DFT results

COS (R3m), at 4.5 GPa by rVV10 (remark: without LO-TO splitting) => ω_max(Γ) 1958 1/cm; vs experiment: COS (R3m): highest zone-centre phonon = 2004 cm⁻¹ (film, 65 K, infrared transmission at normal incidence)